Calculated properties

| compound | symmetry | system | observed | functional | remark | result |
|---|---|---|---|---|---|---|
| Sr2ZrTiO6 | P4mm | - | - | GGA-PBE | - | ρ_calc 5.032 g/cc; average nearest-neighbor distance 2.118 angstrom; a-axis lattice constant 4.047 angstrom; c 8.268 angstrom |
| SnZrBa₂O₆ | Fm-3m | fixed Ba₂TiSnO₆ cell | - | GGA-PBE | - | min. optical phonon freq. at Γ (imag. as negative) 41.20 cm^-1; average high-frequency dielectric constant 4.561; n_avg (long-wavelength limit, mean over directions) 2.136; ne − no 0.000 |
| W₄Se₇Te | P3m1 | -3% (0001) biaxial strain | - | PBE0@PBE | - | calculated min. direct gap 2.227 eV |
| Ni₃PtGe₂Si₂ | Pm | - | - | SevenNet-l3i5 (machine-learned potential) | - | Hill shear modulus 43.16 GPa; E_VRH 118.0 GPa |
| beta-mercury | - | - | - | TPSS | - | electronic DOS in a window of about ±0.2 eV centered on the Fermi energy 0.242 states/eV per atom; Fermi-surface average of vF 11.71 10⁵ m/s |
| NiAgCaF₆ | P-31c | - | - | r²SCAN | - | net spin moment 0.33 μ_B/atom |
| ZnMgSe₂ | P6₃mc | - | - | GGA-PBE | - | calculated min. direct gap 1.555 eV |
| Si₅CGe₄ | R3m | - | - | rev-vdW-DF2 | - | electronic DOS in a window of about ±0.2 eV centered on the Fermi energy 0.049 states/eV per atom |
| SnGeO₄ | P2₁/c | +1.5% (100) biaxial strain | - | rigid-ion Morse (force field) | - | V/N 10.8 Å3/atom |
| Nb₃VTa₂C₆ | C2/m | +1.5% (100) biaxial strain | - | GGA-PBEsol | - | electronic DOS in a window of about ±0.4 eV centered on the Fermi energy 0.404 states/eV per atom; strain energy per atom 11.43 meV/atom; average of the two in-plane principal stresses (tension taken as positive) 11.20 GPa |
| cubic potassium hexabromostannate | - | - | - | HSE | - | calculated min. direct gap 2.143 eV |
| BiAlCo₂ | P2₁ | +0.5% uniaxial strain parallel to [010] | - | GGA-PBE | - | a-axis lattice constant 4.892 angstrom; cell length b 4.989 angstrom; c 4.979 angstrom; ρ_calc 9.671 g/cc; average nearest-neighbor distance 2.484 angstrom; shortest Al nearest-neighbour distance 2.405 angstrom |
| Y2ScInN4 | Cm | - | - | rSCAN | doubtful: it includes the strain energy of another functional's geometry | formation energy from the elements -1.48 eV/atom |
| Ni₃ZnO₄ | R-3m | +2% (0001) biaxial strain | - | PET-OMat-S (machine-learned potential) | - | strain energy per atom 7.567 meV/atom; average of the two in-plane principal stresses (tension taken as positive) 6.325 GPa |
| MoN (molybdenum mononitride) | I4/mmm | - | MoN (phase not stated): formation enthalpy -70 kJ/mol | PET-OMat-S (machine-learned potential) | doubtful: it includes the strain energy of another functional's geometry | formation energy from the elements -0.26 eV/atom |
| Ga2AlN3 | I-4m2 | - | - | GGA-PBEsol | - | V/N 11.1 Å3/atom |
| NbTaO₅ | P2₁/m | +1.6% biaxial (001) strain at constant perpendicular cell length | - | GGA-PBEsol | - | calculated Eg 2.12 eV |
| Al₂GaYN₄ | C2/m | +0.5% uniaxial strain parallel to [100] | - | LDA | - | calculated min. direct gap 1.879 eV |
| Zr₃HfSi₄ | Pm | - | - | GGA-PBEsol | - | ρ_calc 6.832 g/cc; average nearest-neighbor distance 2.583 angstrom; a-axis lattice constant 5.262 angstrom; cell length b 3.769 angstrom; c 6.918 angstrom; β (conventional cell) 90.11 ° |
| As₂Se₃ (arsenic triselenide) | C2/m | -2% uniaxial strain parallel to [001] | unstrained As2Se3 (C2/m): volume 23.13 Å³/atom (diffraction) | CHGNet 0.3.0+D3(BJ) (machine-learned potential) | doubtful: it relaxed to a cell whose proportions differ from the given one's by over 8% | V/N 22.7 Å3/atom |
| wurtzite cadmium selenide | - | +0.75% (0001) biaxial strain | - | GGA-PBE | - | strain energy per atom 0.812 meV/atom; average of the two in-plane principal stresses (tension taken as positive) 0.572 GPa |
| HfNbTi2Si4 | Pmmm | - | - | r²SCAN+rVV10 | - | electronic DOS in a window of about ±0.2 eV centered on the Fermi energy 0.508 states/eV per atom |
| Ag₂Y | I4/mmm | - | - | GGA-PBE | - | basal-plane ρλ 15.82 10⁻¹⁶ Ω m²; ρλ product along [001] 17.64 10⁻¹⁶ Ω m² |
| Ga₃In₂Sb₅ | I-4m2 | +0.8% (001) biaxial strain | - | GGA-PBEsol | doubtful | strain energy per atom 0.579 meV/atom |
| NbMo₂TiS₈ | P3m1 | +1% (0001) biaxial strain | - | PBE+D3(BJ) | - | electronic DOS in a window of about ±0.4 eV centered on the Fermi energy 0.312 states/eV per atom; strain energy per atom 2.371 meV/atom; average of the two in-plane principal stresses (tension taken as positive) 2.434 GPa |
| PbBaN₂C₂S₂Cl₂ | Pm | -2.4% uniaxial strain parallel to [010] | - | WC | - | electron effective mass 0.84 m₀ |
| Ti₃NbC₂Si₂ | Pmm2 | -0.5% (010) biaxial strain | - | optB88-vdW | - | electronic DOS in a window of about ±0.2 eV centered on the Fermi energy 0.674 states/eV per atom; strain energy per atom 0.518 meV/atom; average of the two in-plane principal stresses (tension taken as positive) -1.520 GPa |
| FeGeSi | Fmmm | +3% (001) biaxial strain | - | GGA-PBEsol | - | electronic DOS in a window of about ±0.4 eV centered on the Fermi energy 0.510 states/eV per atom; max. atomic spin moment ms 1.156 μ_B; strain energy per atom 24.81 meV/atom; average of the two in-plane principal stresses (tension taken as positive) 9.671 GPa |
| Al₂Mg₃O₆ | R3m | -1.6% (0001) biaxial strain | - | rigid-ion Morse (force field) | - | strain energy per atom 5.494 meV/atom; average of the two in-plane principal stresses (tension taken as positive) -5.391 GPa |
| MgGeO2 | Pm | - | - | GGA-PBE | - | V/N 15.3 Å3/atom |
| ZnGeSi₂O₇ | C2 | - | - | MACE-MPA-0 (machine-learned potential) | - | V/N 10.7 Å3/atom |
| VTiHfN₃ | P3m1 | - | - | r²SCAN | - | electronic DOS in a window of about ±0.4 eV centered on the Fermi energy 0.511 states/eV per atom |